Computed values

When FeSTe in Pmn2₁ is calculated with DFT (r2SCAN), the mean atomic volume is 17 A^3/atom. We ran DFT (LDA) on the point defect Cd_{In} in CInTi₂ MAX phase (1-in-8 replacement) (remark: doubtful: it includes the strain energy of another functional's geometry) and found that its energy of substitution is 0.6 eV. When the (112̄0) facet of alpha-NaFeO2-type BiKS₂ (thickness t = 12.3 Å) is calculated with LAK (remark: doubtful: it includes the strain energy of another functional's geometry), the specific surface energy is 0.3 J m-2. When the (112̄0) facet of As₂Ga₂InP in P3m1 (thickness t = 8.1 Å) is calculated with hybrid DFT (HSE06), the VBM depth below vacuum is 5.5 eV. We ran MACE-MPA-0+D3(BJ) (machine-learned potential) on the (100) facet of AsPTa in C2/m (thickness t = 8.0 Å) and found that its specific surface energy is 1.9 J m-2. We ran rVV10 on the point defect Br_{Se} in pyrite-type PdSe₂ (1-in-16 replacement) and found that its energy of substitution is 0.0 eV. We ran DFT (PBEsol) on the (110) facet of chalcopyrite CuInSe₂ in I4̄2d (thickness t = 6.2 Å) and found that its VBM depth below vacuum is 5.2 eV. In experiments on CuInSe2 (I-42d), the ionisation energy is 5.65 eV (single crystal, (011) face, photoelectron spectroscopy). When SnSi5 in C2/m is calculated with HSE06@PBE, the calculated largest eigenvalue gap in the neighborhood of the Fermi level is 0.632 eV and the calculated E_LUMO − E_HOMO is 0.632 eV.